Simulation summary

compound, space group, measured, functional, remark, result
C6H9GaF3NO, P21/c, -, rVV10, without LO-TO splitting, maximum zone-center phonon frequency (no LO-TO splitting) 3493 cm-1
CeCu2Si2, I4/mmm, "volume 16.59 Å³/atom (198 K, diffraction)", r2SCAN meta-GGA, -, atomic volume 16 Å³ per atom
Co3Cu7, "C2/m, monoclinic", -, PET-OMat-S (machine-learned potential), without LO-TO splitting, maximum zone-center phonon frequency (no LO-TO splitting) 260 cm-1
spinel trinickel tetraselenide, -, -, SevenNet-0 (machine-learned potential), -, "speed of sound (longitudinal, polycrystalline) 4.264 km/s; transverse wave speed c_T in a polycrystalline solid 1.514 km/s; θ_D^el 196.8 K"